Compound	Symmetry	System	experimental value	Method	Remark	Result
In5BP6	C2/m	at 5 GPa	-	DFT-r2SCAN	-	density of states within about 0.4 eV of the Fermi level 0.292 states/eV per atom
orthorhombic Zr3AlO	Cmcm	+1% biaxial strain in the (001) plane	-	SevenNet-l3i5 (machine-learned potential)	-	energy relative to the unstrained cell 2.508 meV/atom; mean in-plane stress, positive in tension 2.276 GPa
orthorhombic Ru3Pd3Al5Sn	Cmm2	+1% biaxial strain in the (001) plane	-	MACE-MPA-0 (machine-learned potential)	-	volume 14.7 Å³ per atom
Ba2CaSe3	P-3m1	-	-	DFT-r2SCAN	-	electron effective mass 0.42 electron masses
MnP-type NiSi	-	-	a = 5.173, b = 3.338, c = 5.605 Å (diffraction, on the paper's own axes), density = 5.92 g/cm³	DFT-r2SCAN	-	lattice constant a 5.092 Å; lattice constant b 3.357 Å; lattice constant c 5.566 Å; density 6.059 g/cm³; mean distance to the nearest neighbour 2.264 Å; shortest distance from Ni to its first shell of neighbours 2.264 Å
Co2PtMn	Pmmm	-	-	PET-OMat-S (machine-learned potential)	not the ground state; without LO-TO splitting	highest zone-center phonon 249 cm⁻¹
SnZnSe2	P4/mmm	-	-	DFT-PBEsol	-	lowest optical phonon at the zone centre (negative if imaginary) -54.43 cm⁻¹
tetragonal V6Ga2C	I4/mmm	-1.5% biaxial strain in the (100) plane	-	DFT-r2SCAN	-	volume 12.7 Å³ per atom
trigonal Zr3NbGa2C2	P-3m1	-	-	DFT-PBEsol	-	formation energy -0.76 eV per atom
cubic Ba2InBiO6	Fm-3m	-	-	DFT-HSE06	-	calculated band gap 0.84 eV
tetragonal BaAg2Ge2	I4/mmm	+1.6% uniaxial strain along [100]	unstrained BaAg2Ge2 (I4/mmm): volume = 22.42 Å³/atom (diffraction)	DFT-r2SCAN	-	volume 23.1 Å³ per atom
orthorhombic Ni5Ag3	Fmmm	-3.6% uniaxial strain along [100]	-	DFT (LDA)	-	magnetic moment 0.27 μB per atom